Simulation summary

Calculations on VHg2Ga (P4/mmm, No. 123) with r²SCAN yield an elastic constant C33 of 148.0 GPa, an elastic constant C44 of 45.28 GPa, a Poisson's ratio (Hill average) of 0.337, a longitudinal speed of sound in a polycrystal of 3.654 km/s, a transverse speed of sound in a polycrystal of 1.812 km/s and an elastic Debye temperature of 232.5 K.
Calculations on Y2MnAsO8 (I-4m2, No. 119) with optPBE-vdW yield a net moment of 0.17 μB/atom.
With PBEsol, we obtain for Co2Ni2GeSi3(110) surface (Fmm2, No. 42) (4.4 Å film) a density of states within about 0.2 eV of the Fermi level of 0.861 states/eV per atom and a largest spin moment on one atom of 0.000 μB.
With r²SCAN, we obtain for Li4SiGeS6 (Cm) a volume of 19.6 Å³/atom.
With evGW0@r²SCAN, we obtain for an In_Al center (site 2 of 3) in Al4CO4 (Cmc2_1, No. 36) (1 in 24) a calculated widest gap near the Fermi level of 5.892 eV and a calculated gap between filled and empty levels of 5.892 eV.
With PBEsol, we obtain for BaO3(010) surface (Aea2, No. 41) (10.7 Å film) a surface energy of 0.38 J/m2.
With LDA, we obtain for an I_Te center in Ti2Te3 (R-3, No. 148) (1 in 18) a density of states within about 0.4 eV of the Fermi level of 0.861 states/eV per atom.
With PET-OMat-S (machine-learned potential), we obtain for MgPrGa (P-62m, No. 189) a volume of 24.8 Å³/atom. As measured, it has a volume of 24.39 Å³/atom (diffraction).
With r²SCAN, we obtain for a P_Se center in ordered Mg0.5Cd0.5Se (P-4m2, No. 115) (1 in 16) a net spin moment of the cell of 1 μB and a largest spin moment on one atom of 0.295 μB.
With HSE06, we obtain for Ba6O5F(010) surface (C2/m, No. 12) (11.6 Å film) a calculated band gap of 0.00 eV.
Calculations on TiNiAl2(110) surface (P4/mmm, No. 123) (10.0 Å film) with r²SCAN (remark: doubtful: it includes the strain energy of another functional's geometry) yield a surface energy of 1.90 J/m2.
Calculations on IrNi2(001) surface (I4/mmm, No. 139) (20.6 Å film) with r²SCAN+rVV10 (remark: doubtful: it includes the strain energy of another functional's geometry) yield a surface energy of 2.69 J/m2.
Calculations on a neutral P vacancy (site 4 of 7) in InGaAl5P7 (R3m) (42-atom cell) with r²SCAN+D3(BJ)-ATM yield a largest spin moment on one atom of 0.104 μB.
Calculations on NaZnSeH (R-3m, No. 166) with r²SCAN yield a lattice constant a of 3.958 Å and a lattice constant c of 32.30 Å.
With HSE06, we obtain for a C_P center in Ni2PO5 (Fddd, No. 70) (1 in 4) (remark: doubtful: the cells may be in different spin or electronic states, so their differences needn't come from the stated change) a density of states within about 0.4 eV of the Fermi level of 0.048 states/eV per atom, a spin polarisation near the Fermi level of 21.05 %, a net spin moment of the cell of 1 μB and a largest spin moment on one atom of 1.732 μB.
Calculations on a Pt_Pb center (site 2 of 2) in Pb3O4 (Pbam, No. 55) (1 in 12) with r²SCAN+rVV10 yield a substitution energy of 2.74 eV.